First-principles data

We ran r²SCAN+rVV10 on NaLi3Pt2 (P-6m2) and found that its solar-weighted absorptance of a planar surface is 46 % and its average C$_{abs}$/V of a small sphere in water (λ = 400–700 nm) is 14.7 μm² per μm³.

When Be$_{6}$Rh$_{4}$Y (P$\bar{6}$m2, #187) is calculated with r²SCAN, harmonic, the lowest zone-centre optical mode frequency calculated with r2SCAN (negative if imaginary) is -189 cm^-1, the maximum Γ-point phonon frequency ω$_{max}$ (r²SCAN, no non-analytic term correction) is 579 cm^-1, the lowest cell-doubling phonon frequency (r2SCAN, negative if imaginary) is -147 cm^-1, the max. imag. phonon freq. (r2SCAN, listed as negative, 0 if none) is -189 cm^-1 and the highest frequency in the r²SCAN phonon dispersion is 579 cm^-1.

When YNaCs$_{2}$H$_{6}$ (Fm$\bar{3}$m, #225) is calculated with DFT-r2SCAN, the r2SCAN electronic dielectric constant is 3.24.

When AlMgCa (P$\bar{6}$2m, #189) is calculated with DFT-r2SCAN, the formation enthalpy is -0.17 eV per atom.

When AlAgSeS (P3m1, #156) is calculated with DFT-r2SCAN, the net magnetic moment μ is 0.00 Bohr magnetons per atom.

When ReVO$_{6}$ (P1, #1) is calculated with DFT-r2SCAN, the high-frequency dielectric constant is 5.82, the lowest optic-mode frequency ω$_{opt}$,min is 91 cm^-1, the frequency of the highest optical mode at the Γ point (LO–TO splitting included) is 1033 cm^-1, the refractive index for light polarised along the slowest principal axis is 2.71 and the maximum principal-axis Born charge Z* for V is 8.84 e.

When elpasolite ErNaCs$_{2}$Cl$_{6}$ is calculated with r²SCAN+rVV10 (remark: 4f moments left out), the net magnetic moment μ is 0.00 Bohr magnetons per atom.

We ran DFT-r2SCAN on PdTe (R$\bar{3}$m, #166) and found that its room-temperature resistivity is 20.0 μΩ cm. When PdTe (NiAs-type hexagonal, P63/mmc) is measured, the resistivity is 61.7 μΩ cm (single crystal, 300 K, four-probe resistivity).

When PbFCl-type CaBrF (P4/nmm) is calculated with r²SCAN+rVV10 (remark: without LO-TO splitting), the highest-frequency Γ mode without LO–TO splitting is 355 cm^-1.

When K₂PbSnSb₂ (P3m1, no. 156) is calculated with r²SCAN+rVV10, the electron density-of-states effective mass is 0.30 mₑ, the effective electron mass m$_{n}$* in the direction of lowest mass is 0.17 mₑ, the electron effective mass in the heaviest direction is 0.35 mₑ, the splitting between the lowest and next conduction bands at the conduction band minimum is 0.47 eV, the m*$_{DOS}$,h is 0.99 mₑ and the hole effective mass in the lightest direction is 0.17 mₑ.

We ran r²SCAN, fully quasi-harmonic on SnNb$_{4}$B$_{2}$S (P$\bar{6}$m2, #187) and found that its orientationally averaged coefficient of linear thermal expansion α$_{L}$ at 300 K from fully quasiharmonic r²SCAN calculations is 7.0 ×10⁻⁶ K⁻¹.

We ran isotropic Eliashberg theory in PBEsol on PtNa$_{2}$H$_{3}$ (Immm, #71) and found that its superconducting T$_{c}$ within the isotropic approximation to Eliashberg theory is 0.0 K.

When AgNa$_{2}$As (Cmcm, #63) is calculated with an independent-particle absorption spectrum (r²SCAN, shifted to HSE06's gap), the ion-clamped dielectric constant within the independent-particle approximation (IPA) is 9.65, the Δn(ω→0) in the IPA is 0.772, the independent-particle refractive index in the long-wavelength limit is 3.11, the spread of the absorption onset energy E$_{onset}$ between polarisations is 0.64 eV and the calculated offset of the absorption edge above E$_{g}$ is 0.30 eV.

When Nb$_{3}$As$_{2}$Se$_{5}$ (I4mm, #107) is calculated with DFT-HSE06, the calculated direct band gap is 1.43 eV, the D$_{calc}$ is 7.29 g/cm³ and the formation energy ΔE$_{cp}$ relative to the most competing phases is 51 meV atom⁻¹.

We ran r²SCAN+rVV10, quasi-harmonic to first order on rocksalt LaSe (Fm$\bar{3}$m, #225) and found that its r²SCAN orientation-averaged coefficient of linear thermal expansion at 300 K is 10.1 ×10⁻⁶ K⁻¹, its r²SCAN mean coefficient of linear thermal expansion (CLTE) between 300 and 1000 K is 10.6 ×10⁻⁶ K⁻¹, its thermodynamic Gruneisen parameter γ$_{th}$ at T = 300 K from the r2SCAN meta-GGA is 1.57 and its isochoric temperature derivative of pressure at 300 K from r2SCAN is 2.26 MPa/K.

When CaAs$_{2}$O$_{6}$ (P$\bar{3}$1m, #162) is calculated with r²SCAN with independent particles and G0W0's gap, at long wavelengths, the Δn(ω→0) in the IPA is 0.048 and the independent-particle refractive index in the long-wavelength limit is 1.77. Measurements on CaAs2O6 (P-31m) find a refractive index of 1.629 (at 589 nm, least principal value).